Computed values

At the GGA-PBE level, rock salt WN shows a density of states within about 0.2 eV of the Fermi level of 0.658 states/eV per atom and an energy relative to the WC type structure of 399.1 meV/atom.
According to spline MEAM (force field), hexagonal diamond Si (ε_biax = +1.2% in the (0001) plane) (remark: without LO-TO splitting) has a highest zone-center phonon frequency of 498 cm-1. As measured, unstrained Si (4-layer polytype, P63/mmc) has a highest zone-centre phonon of 516 cm⁻¹ (powder, Raman at room temperature).
According to r2SCAN meta-GGA, L12 Ni3Mn [Pm-3m, No. 221] has a net magnetic moment of 1.38 μB/atom. Experimentally, Ni3Mn (Pm-3m) has a saturation moment per atom of 1.02 μB (atomically ordered).
At the DFT-LDA level, an atomically thin sheet of PbHfNP (under an in-plane biaxial strain of +1.5%) shows a density of states within about 0.2 eV of the Fermi level of 0.278 states/eV per atom.
According to GGA-PBEsol, BaCaSn2O6 (barium calcium tin oxide) [P4/mmm, No. 123] has a computed smallest direct gap of 1.960 eV.
At the DFT-LDA level, Ba2RuTaO6 [P4/mmm] (+2.4% biaxial strain in the (001) plane) shows a net magnetic moment of 0.11 μB/atom.
At the SevenNet-0 (machine-learned potential) level, Ba2AgInO4 (barium silver indium oxide) [P4/mmm, No. 123] shows a shear modulus (Hill average) of 23.05 GPa, a Young's modulus (Hill average) of 62.43 GPa, an elastic constant C11 of 126.2 GPa, an elastic constant C12 of 40.57 GPa, an elastic constant C13 of 39.82 GPa and an elastic constant C33 of 150.9 GPa.
According to PET-OMat-S (machine-learned potential), Na5LiTe6 (sodium lithium telluride) [P-62m, No. 189] (remark: without LO-TO splitting) has a highest zone-center phonon frequency of 189 cm-1.
At the DFT-LDA level, ZrTiSe2Te2 [P2/m, No. 10] (remark: doubtful: it includes the strain energy of another functional's geometry) shows a formation energy of -1.01 eV/atom.
According to GGA-PBEsol, NaLiFe2F6 (sodium lithium iron fluoride) [Amm2, No. 38] has a largest spin moment on one atom of 3.643 μB.
According to PET-MAD-S 1.6 (machine-learned potential), PbCdS2 [R3m] has a formation energy of -0.64 eV/atom.
At the GGA-PBEsol level, MnCoPt2 intermetallic [Pmmm, No. 47] (-1.2% [100] uniaxial strain) shows a density of states within about 0.4 eV of the Fermi level of 1.003 states/eV per atom, a largest spin moment on one atom of 3.306 μB, an energy relative to the unstrained cell of 2.120 meV/atom and a uniaxial stress, positive in tension of -4.210 GPa.
According to PET-OMat-S (machine-learned potential), NaCl-type HfC has a shear modulus (Hill average) of 168.4 GPa, a Young's modulus (Hill average) of 407.0 GPa, an elastic constant C11 of 490.8 GPa, an elastic constant C12 of 103.6 GPa, an elastic constant C44 of 153.4 GPa and a Poisson's ratio (Hill average) of 0.208. As measured, it has a shear modulus of 193 GPa (300 K), a Young's modulus of 420 GPa (rocksalt, 298 K), a C11 of 500 GPa (B1 NaCl, 298 K), a C12 of 114 GPa (B1 NaCl, 298 K), a C44 of 180 GPa and a Poisson's ratio of 0.17 (298 K, approximate value).
At the GGA-PBEsol level, In3Ga2AlSb6 [Cm] (-1.5% biaxial strain in the (001) plane) shows a longest distance from Al to its first shell of neighbours of 2.723 Å and a strain normal to the (001) plane of 0.894 %.
At the HSE06@PBE level, CdS [P63mc] shows a computed smallest direct gap of 1.982 eV. Experimentally, CdS (sphalerite, F-43m) has a band gap of 2.42 eV (298 K).
At the DFT-LDA level, W3NbSe2Te6 [Pm, No. 6] shows a computed band gap of 0.00 eV.